Comparing methods with experiment: Debye temperature

### cubic Ho2O3
| source | value | notes |
|---|---|---|
| expt. | 376.9 K | Mn2O3 type, polycrystal, 298 K, from elastic constants |
| r2SCAN meta-GGA | 389 K | calculated |

### MnP-type CoAs
| source | value | notes |
|---|---|---|
| expt. | 397 K | orthorhombic MnP-type, single crystal, calorimetric, heat capacity |
| r2SCAN meta-GGA | 448 K | calculated |
| DFT (PBEsol) | 455.7 K | calculated |
| SevenNet-l3i5 (machine-learned potential) | 345.3 K | calculated |

### phenakite (Be2SiO4)
| source | value | notes |
|---|---|---|
| expt. | 939 K | calorimetric, low-temperature heat capacity |
| expt. | 933 K | single crystal, from elastic constants, mean sound speed from measured single-crystal elastic constants |
| r2SCAN meta-GGA | 950 K | calculated |
| r2SCAN, from the elastic constants | 945 K | calculated |

### YV2Al20 (Fd-3m)
| source | value | notes |
|---|---|---|
| expt. | 420 K | cubic CeCr2Al20 type, ceramic, calorimetric, heat capacity |
| expt. | 516 K | CeCr2Al20-type cubic, ceramic, calorimetric, heat capacity |
| r2SCAN meta-GGA | 576 K | calculated |

### cubic Laves phase LuAl2 (Fd-3m)
| source | value | notes |
|---|---|---|
| expt. | 384 K | calorimetric, low-temperature heat capacity |
| expt. | 269 K | MgCu2 type, from Bloch-Grüneisen fit to resistivity, Bloch-Grüneisen resistivity fit |
| PET-OMAD-S (machine-learned potential) | 363.1 K | calculated |
| r2SCAN meta-GGA | 403.7 K | calculated |
| DFT (PBEsol) | 391 K | calculated |

### perovskite RbCoF3
| source | value | notes |
|---|---|---|
| expt. | 397.3 K | perovskite (cubic), 295 K, from elastic constants, from room-temperature elastic constants, Hill average |
| r2SCAN+U | 405 K | calculated |

### CaSiO3-walstromite
| source | value | notes |
|---|---|---|
| expt. | 594 K | wollastonite, from elastic constants |
| r2SCAN meta-GGA | 534 K | calculated |

### La3Te4 (I-43d)
| source | value | notes |
|---|---|---|
| expt. | 205 K | calorimetric, low-temperature heat capacity |
| PBE0 | 171 K | calculated |
| DFT (PBEsol) | 213 K | calculated |
| DFT (PBE) | 192 K | calculated |